{"compound": "niobium silicide Nb₅Si₃", "space_group": "I4/mcm", "method": "r²SCAN", "average volume per atom [Å3/atom]": 16.1, "expt.": "volume = 15.91 Å³/atom (diffraction)"}
{"compound": "kyawthuite (BiSbO₄)", "method": "HSE06+D3", "average volume per atom [Å3/atom]": 12.6, "expt.": "volume = 12.86 Å³/atom (293 K, diffraction)"}
{"compound": "ZnSb2O6", "space_group": "P42/mnm", "method": "PBE+D3", "average volume per atom [Å3/atom]": 11.6, "expt.": "volume = 11.19 Å³/atom (diffraction)"}
{"compound": "Ba₂V₄Te₃O₁₈", "space_group": "C2/c", "method": "GGA-PBE", "remark": "it relaxed far from the starting structure", "average volume per atom [Å3/atom]": 16.3, "expt.": "volume = 15.09 Å³/atom (293 K, diffraction)"}
{"compound": "SbSeI", "space_group": "Pnma", "method": "r2SCAN+D4", "average volume per atom [Å3/atom]": 32.5, "expt.": "volume = 31.15 Å³/atom (diffraction)"}
{"compound": "alpha-SrSiO₃", "method": "revPBE", "average volume per atom [Å3/atom]": 15.8, "expt.": "volume = 14.92 Å³/atom (293 K, diffraction)"}
{"compound": "LiBaB₉O₁₅", "space_group": "R3̄c", "method": "vdW-DF2", "average volume per atom [Å3/atom]": 12.0, "expt.": "volume = 11.37 Å³/atom (293 K, diffraction)"}
{"compound": "B1 HfN", "method": "revPBE", "average volume per atom [Å3/atom]": 11.9, "expt.": "volume = 11.53 Å³/atom (diffraction)"}
{"compound": "Ti₂CS", "space_group": "P6₃/mmc", "method": "rev-vdW-DF2", "average volume per atom [Å3/atom]": 12.3, "expt.": "volume = 12.49 Å³/atom (diffraction)"}
{"compound": "half-Heusler TiPtSn", "space_group": "F4̄3m", "method": "r2SCAN+D3", "average volume per atom [Å3/atom]": 19.5, "expt.": "volume = 19.48 Å³/atom (diffraction)"}
{"compound": "α-PdSn₂", "method": "GGA-PBE", "average volume per atom [Å3/atom]": 22.5, "expt.": "volume = 21.37 Å³/atom (diffraction)"}
{"compound": "delafossite CuCrO₂", "method": "HSEsol", "average volume per atom [Å3/atom]": 10.6, "expt.": "volume = 10.91 Å³/atom (diffraction)"}